First-principles data

| compound | symmetry | system | method | remark | result | experimental value |
|---|---|---|---|---|---|---|
| In$_{3}$GaAl$_{2}$P$_{6}$ | No. 6 | neutral $\mathrm{P_{Al}}$ (site 1 of 2), supercell of 24 atoms | LDA | - | calculated gap between the highest occupied and lowest unoccupied levels 0.000 eV | - |
| ScCrO$_{4}$ | No. 141 | $\mathrm{W_{Cr}}$, 1 out of 6 | r²SCAN+rVV10 | - | density of states within about 0.4 eV of the Fermi energy 0.253 states/eV per atom; spin polarization P close to the Fermi level 99.93 %; net magnetic moment of the simulation cell (spin only) 6 μ_B; largest on-site spin moment 1.155 μ_B | - |
| PbZr3O7 | P21/m | N substituting for O (site 6 of 7), 1 in 28 | PBEsol | - | substitution energy E$_{sub}$ 5.18 eV | - |
| RhPt$_{3}$Pd$_{3}$ | No. 148 | neutral $\mathrm{V_{Rh}}$, supercell size: 28 atoms, reference: pure elements | PBEsol | - | formation energy E$_{f}$ 1.04 eV | - |
| Li2AcBS4 | I-42m | - | PET-MAD-S 1.6 (machine-learned potential) | - | frequency of the lowest Γ-point optical mode (negative values denote imaginary frequencies) 110.0 cm⁻¹ | - |
| In$_{2}$Al$_{3}$P$_{2}$As$_{3}$ | No. 8 | neutral $\mathrm{Al_{P}}$ (next to 4 Al), supercell size: 30 atoms, reference: pure elements | PET-OMat-S (machine-learned potential) | - | formation energy E$_{f}$ 3.45 eV | - |
| A15 trivanadium silicide | No. 223 | - | LDA | - | density of states within about 0.4 eV of the Fermi energy 1.248 states/eV per atom | - |
| Hf$_{5}$TaC$_{6}$(010) slab | No. 12 | 4.9 Å thick film | HSE06 | - | calculated E$_{gap}$ 0.00 eV | - |
| tetragonal Fe2B | I4/mcm | Ge substituting for Fe, 1 in 16 | HSE06 | - | density of states within about 0.4 eV of the Fermi energy 0.282 states/eV per atom; spin polarization P close to the Fermi level -20.94 %; net magnetic moment of the simulation cell (spin only) 38.84 μ_B; largest on-site spin moment 2.917 μ_B | - |
| SnGeSSe$_{3}$ | No. 156 | neutral $\mathrm{S_{Sn}}$ (next to 3 S and 3 Se), supercell of 36 atoms | rVV10 | doubtful: it relaxed to a cell whose proportions differ from the given one's by over 8% | calculated gap between the highest occupied and lowest unoccupied levels 0.000 eV | - |
| zircon-type ScVO4 | I41/amd | - | LDA | - | calculated widest gap in the density of states around E$_{F}$ 2.507 eV; calculated gap between the highest occupied and lowest unoccupied levels 2.507 eV | optical gap = 3.49 eV (77 K, lowest band of the luminescence excitation spectrum) |
| In$_{5}$Al$_{3}$As$_{8}$ | No. 160 | $\mathrm{Si_{As}}$ (site 3 of 8), 1 out of 24 | r²SCAN+D3(BJ) | doubtful: it includes the strain energy of another functional's geometry | substitution energy E$_{sub}$ 2.10 eV | - |
| Hf$_{4}$NO | No. 14 | - | r2SCAN | - | closest atom–atom distance 2.215 angstrom | - |
| SrPdF$_{6}$ | No. 148 | neutral $\mathrm{V_{Pd}}$, supercell of 32 atoms | r2SCAN | - | mean radial shift ⟨Δr⟩ of the defect's first neighbours (negative if inward) -0.007 angstrom; maximum atomic displacement in the host lattice 0.688 angstrom | - |
| AgAlSiTe$_{4}$ | No. 82 | - | r2SCAN | - | calculated widest gap in the density of states around E$_{F}$ 1.512 eV; calculated gap between the highest occupied and lowest unoccupied levels 1.512 eV | - |
| MnFeCo$_{2}$ | No. 123 | - | r2SCAN | - | density of states within about 0.4 eV of the Fermi energy 0.498 states/eV per atom; spin polarization P close to the Fermi level 22.29 %; largest on-site spin moment 3.169 μ_B | - |